{"formula": "NbS2", "sg": "P-3m1", "case": "on the lattice of PtS2", "xc": "LDA", "electronic density of states near the Fermi level (within about 0.2 eV) [states/eV per atom]": 0.901, "Fermi velocity averaged over the Fermi surface [10⁵ m/s]": 3.182, "elastic stiffness coefficient c11 [GPa]": 135.5, "elastic stiffness coefficient c12 [GPa]": 64.81, "elastic stiffness coefficient c13 [GPa]": 169.5, "elastic stiffness coefficient c33 [GPa]": 197.9}
{"formula": "Sc2Sn2S5", "case": "2D sheet, at the lattice parameters of Sc2Ge2S5", "xc": "WC+SOC", "electronic density of states near the Fermi level (within about 0.2 eV) [states/eV per atom]": 0.129}
{"formula": "TiN", "sg": "Fm-3m, no. 225", "case": "at the lattice parameters of HfN", "xc": "r²SCAN", "electronic density of states near the Fermi level (within about 0.2 eV) [states/eV per atom]": 0.542, "Fermi velocity averaged over the Fermi surface [10⁵ m/s]": 5.855}
{"formula": "NbMoN2", "sg": "P63/mmc", "xc": "rSCAN", "electronic density of states near the Fermi level (within about 0.2 eV) [states/eV per atom]": 0.312}
{"formula": "IrNiSi", "sg": "F-43m, no. 216", "xc": "r²SCAN", "electronic density of states near the Fermi level (within about 0.2 eV) [states/eV per atom]": 0.780, "Fermi velocity averaged over the Fermi surface [10⁵ m/s]": 3.806}
{"formula": "Si4GeSn3", "sg": "R3m", "case": "+0.8% biaxial strain in the (0001) plane", "xc": "r²SCAN", "electronic density of states near the Fermi level (within about 0.2 eV) [states/eV per atom]": 0.139}
{"formula": "CaAl2Si2", "sg": "P-3m1", "case": "+3% biaxial strain in the (0001) plane", "xc": "PBEsol+D3", "electronic density of states near the Fermi level (within about 0.2 eV) [states/eV per atom]": 0.185, "energy difference ΔE with respect to the unstrained lattice [meV/atom]": 17.96, "direction-averaged in-plane stress σ_ip (positive for tension) [GPa]": 4.310}
{"formula": "AgZn2Sn", "sg": "F-43m, no. 216", "xc": "RPBE", "remark": "doubtful: the k-mesh, or the interpolation on it, may be too coarse", "electronic density of states near the Fermi level (within about 0.2 eV) [states/eV per atom]": 0.478}
{"formula": "TaSi3C4", "sg": "Pm, no. 6", "case": "at p = 3 GPa", "xc": "GGA-PBEsol", "electronic density of states near the Fermi level (within about 0.2 eV) [states/eV per atom]": 0.307}
{"formula": "CrAu4", "sg": "I4/m, no. 87", "case": "+0.5% [100] uniaxial strain", "xc": "GGA-PBE", "electronic density of states near the Fermi level (within about 0.2 eV) [states/eV per atom]": 0.497, "spin polarization near E_F [%]": 28.21, "maximum spin magnetic moment on a single atom [μ_B]": 3.562, "energy difference ΔE with respect to the unstrained lattice [meV/atom]": 0.075, "applied uniaxial stress (σ > 0 for tension) [GPa]": 0.347, "experimental value": "unstrained CrAu4 (Au4X structure, I4/m): ordered moment 3.2 μB (for Cr, literature magnetic measurement)"}
{"formula": "L12 TiPd3", "sg": "Pm-3m", "case": "on the lattice of FePd3", "xc": "GGA-PBEsol", "remark": "doubtful", "electronic density of states near the Fermi level (within about 0.2 eV) [states/eV per atom]": 0.299}
{"formula": "Ti6FeTeS", "sg": "P-6", "case": "on the lattice of Zr6FeTeS", "xc": "LAK", "electronic density of states near the Fermi level (within about 0.2 eV) [states/eV per atom]": 1.176}
{"formula": "MoReSe4", "sg": "P-6m2, no. 187", "case": "at p = 3 GPa", "xc": "GGA-PBE", "electronic density of states near the Fermi level (within about 0.2 eV) [states/eV per atom]": 0.527}
{"formula": "Ni2Pt2GeSi3", "sg": "Pm, no. 6", "case": "-1.6% [010] uniaxial strain", "xc": "RPBE", "remark": "doubtful: the k-mesh, or the interpolation on it, may be too coarse", "electronic density of states near the Fermi level (within about 0.2 eV) [states/eV per atom]": 0.307}
{"formula": "C49 TiSi2", "case": "-2% [010] uniaxial strain", "xc": "GGA-PBE", "electronic density of states near the Fermi level (within about 0.2 eV) [states/eV per atom]": 0.270, "energy difference ΔE with respect to the unstrained lattice [meV/atom]": 3.375, "applied uniaxial stress (σ > 0 for tension) [GPa]": -3.621}
{"formula": "MoGeSi", "sg": "Cmcm, no. 63", "case": "under +2.25% shear between [100] and [010]", "xc": "GGA-PBE", "electronic density of states near the Fermi level (within about 0.2 eV) [states/eV per atom]": 0.139, "energy difference ΔE with respect to the unstrained lattice [meV/atom]": 3.746, "shearing stress (τ) [GPa]": 3.667}
{"formula": "MoReTe4", "case": "2D sheet", "xc": "GGA-PBEsol", "electronic density of states near the Fermi level (within about 0.2 eV) [states/eV per atom]": 0.361}
{"formula": "fcc Co", "case": "initial space group Fmmm, No. 69", "xc": "r²SCAN", "electronic density of states near the Fermi level (within about 0.2 eV) [states/eV per atom]": 0.659, "Fermi velocity averaged over the Fermi surface [10⁵ m/s]": 5.337, "spin polarization near E_F [%]": -63.05, "maximum spin magnetic moment on a single atom [μ_B]": 1.854, "experimental value": "Co (cubic close-packed (fcc), nanocrystalline, Fm-3m): ordered moment 1.8 μB (film, 21.6 nm, for Co, 300 K, SQUID magnetometry)"}
{"formula": "LaNbSe4", "sg": "P-4m2", "xc": "GGA-PBE", "electronic density of states near the Fermi level (within about 0.2 eV) [states/eV per atom]": 0.267}
{"formula": "Ag", "sg": "C2/m, no. 12", "case": "(001) plane strained biaxially by -1.2%", "xc": "GGA-PBE", "electronic density of states near the Fermi level (within about 0.2 eV) [states/eV per atom]": 0.272, "Fermi velocity averaged over the Fermi surface [10⁵ m/s]": 13.96, "energy difference ΔE with respect to the unstrained lattice [meV/atom]": 1.817, "direction-averaged in-plane stress σ_ip (positive for tension) [GPa]": -1.119}
{"formula": "Mo3Ni", "sg": "Pm-3m, no. 221", "case": "at the lattice parameters of Fe3Ni", "xc": "GGA-PBEsol", "remark": "doubtful", "electronic density of states near the Fermi level (within about 0.2 eV) [states/eV per atom]": 0.534}
{"formula": "Co2AgAl", "sg": "P-6m2", "xc": "WC", "electronic density of states near the Fermi level (within about 0.2 eV) [states/eV per atom]": 1.208, "Fermi velocity averaged over the Fermi surface [10⁵ m/s]": 2.188, "spin polarization near E_F [%]": -54.89, "maximum spin magnetic moment on a single atom [μ_B]": 1.052}
{"formula": "Cd3B2Ge3C2", "sg": "P-6m2", "case": "at 4.5 GPa", "xc": "r²SCAN", "electronic density of states near the Fermi level (within about 0.2 eV) [states/eV per atom]": 0.306}
{"formula": "PbTiN2", "sg": "P-6m2, no. 187", "xc": "r²SCAN", "electronic density of states near the Fermi level (within about 0.2 eV) [states/eV per atom]": 0.680, "Fermi velocity averaged over the Fermi surface [10⁵ m/s]": 2.989, "spin polarization near E_F [%]": 58.87, "maximum spin magnetic moment on a single atom [μ_B]": 0.856}